Simulation summary

Cu3Au-type PtNi3, fixed PtCu3 cell by DFT-PBEsol => average nearest-neighbor distance 2.593 Å, average of the 12 shortest interatomic distances from the Ni site 2.593 Å
hexagonal Hf5Ge3 [P63/mcm] by DFT-PBEsol => enthalpy of formation -0.75 eV/atom
orthorhombic Sr2OCl2 [Cmmm], fixed Ba2OCl2 cell by DFT (LDA) (remark: doubtful) => orientationally averaged effective hole mass (harmonic average) 2.203 m0
monoclinic LiGeTaO5 [C2/c], -1.2% axial strain in the [010] direction by PET-OMat-S (machine-learned potential) => volume 12.8 A^3/atom; vs experimental value: unstrained LiGeTaO5 (C2/c): volume = 12.53 Å³/atom (293 K, diffraction)
hexagonal TaNb2CN2 [P-6m2], +4.5% biaxial strain parallel to (0001), zero out-of-plane strain by DFT-PBEsol => electronic density of states near the Fermi level (within about 0.2 eV) 0.457 states/eV per atom, strain-induced change in total energy 96.91 meV atom⁻¹, mean in-plane stress σ∥ (positive = tensile) 29.08 GPa
monoclinic NiSnBi2O8 [C2/m] by PET-OMat-S (machine-learned potential) => volume 13.6 A^3/atom
tetragonal Zn2SSe [P-4m2], (110) biaxial strain, ε = +0.8% by GW (G0W0@PBEsol) => computed Eg 2.32 eV
MoN [P63/mmc], +2% biaxial strain in the (0001) plane, other dimensions held by DFT (LDA) => computed Eg 0.00 eV; vs experimental value: unstrained MoN (hexagonal, ordered, P63mc): band gap = 0 eV (a metal, no gap)
monoclinic Ge2SSe [P21/m], +0.75% axial strain in the [010] direction by GLLB-SC => orientationally averaged effective hole mass (harmonic average) 0.518 m0
tetragonal Li3PS4 [I-42m], at p = 5 GPa by DFT-r2SCAN => orientationally averaged effective hole mass (harmonic average) 1.159 m0
trigonal VTaNbC3 [P3m1] by SevenNet-l3i5 (machine-learned potential) => volume 10.7 A^3/atom
tetragonal SrCaTi2O6 [P4mm] by PW91 (remark: doubtful: it includes the strain energy of another functional's geometry) => enthalpy of formation -3.15 eV/atom
cubic BaI2 [Fm-3m] by TPSS => computed smallest valence-to-conduction band gap at the same k-point 3.864 eV
monoclinic In5AlN6 [Cm], at p = 7.5 GPa by GFN1-xTB (tight binding) => volume 15.2 A^3/atom
CuInSi [I4mm] by r²SCAN+rVV10 (remark: doubtful) => electronic density of states near the Fermi level (within about 0.2 eV) 0.413 states/eV per atom, average Fermi velocity 10.63 10⁵ m/s
hexagonal Na2LiSbO4 [P-6m2], (0001) biaxial strain, ε = -0.5% by DFT-PBE => strain-induced change in total energy 0.383 meV atom⁻¹, mean in-plane stress σ∥ (positive = tensile) -0.869 GPa
hexagonal Ge2Sb2Te5 [P-3m1], at p = 3 GPa by PBE0 (remark: doubtful: the run may have ended in a false, metastable or unconverged electronic or spin state) => computed Eg 0.52 eV; vs experimental value: Ge2Sb2Te5 (hexagonal, P-3m1) at ambient pressure: optical gap = 0.5 eV
tetragonal Nb3RuCN2 [I4mm], at p = 6 GPa by DFT-PBE => a-axis length 4.367 Å, lattice constant c 8.525 Å, density 8.577 g cm⁻³, average nearest-neighbor distance 2.138 Å
cubic RhCoAl2 [Fm-3m] by DFT (LDA) => electronic density of states near the Fermi level (within about 0.2 eV) 0.380 states/eV per atom, average Fermi velocity 3.921 10⁵ m/s
monoclinic BiMnO3 [C2/m] by DFT-HSE06 => net magnetic moment μ 0.00 μ_B/atom; vs experimental value: BiMnO3 (perovskite): saturation moment per atom = 0.72 μB
tetragonal ZrSiS [P4/nmm] by MACE-MPA-0 (machine-learned potential) => VRH shear modulus G 110.0 GPa, E_Hill 263.1 GPa, elastic stiffness c11 287.0 GPa, elastic stiffness c12 112.7 GPa, elastic stiffness c13 63.84 GPa, elastic stiffness c33 254.2 GPa
Cu6AuSn [P4/mmm] by SevenNet-l3i5 (machine-learned potential) => enthalpy of formation 0.01 eV/atom
CrNbTe4, sheet by DFT-HSE06 => maximum site-projected spin moment 3.256 μB
orthorhombic TmFe4Zn8 [Fmm2] by DFT-PBE => a-axis length 5.049 Å, lattice parameter b 12.26 Å, lattice constant c 12.32 Å
orthorhombic GeSiO4 [Cmmm], at p = 6 GPa by SCAN => CBM effective mass 0.35 m0
monoclinic NiPS3 [C2/m], -1% axial strain in the [100] direction by PBE+D3(BJ) => volume 17.5 A^3/atom
hexagonal La2TaNbN4 [P-6m2] by DFT-PBEsol (remark: doubtful: it includes the strain energy of another functional's geometry) => enthalpy of formation -1.35 eV/atom
rock-salt CaS [Fm-3m] by PBE+D3 (remark: without LO-TO splitting) => ω_max(Γ) 225 cm^-1; vs experimental value: highest zone-centre phonon = 229 cm⁻¹ (single crystal, infrared reflection)
Au3Cu5Sn8 [Pm] by r²SCAN+SOC => electronic density of states near the Fermi level (within about 0.4 eV) 0.307 states/eV per atom
tetragonal BaSr2Ru3O9 [P4/mmm], -3% [100] uniaxial strain, lateral dimensions fixed by DFT-PBE => electronic density of states near the Fermi level (within about 0.4 eV) 0.563 states/eV per atom, spin polarization near the Fermi level -2.58 %, maximum site-projected spin moment 1.336 μB
tetragonal NaO [P42/mmc] by MACE-MPA-0 (machine-learned potential) (remark: without LO-TO splitting) => ω_max(Γ) 334 cm^-1; vs experimental value: NaO (P-62m): highest zone-centre phonon = 793 cm⁻¹ (powder, Raman spectroscopy)
B4Sb3P [P-43m] by DFT-PBEsol => volume 16.1 A^3/atom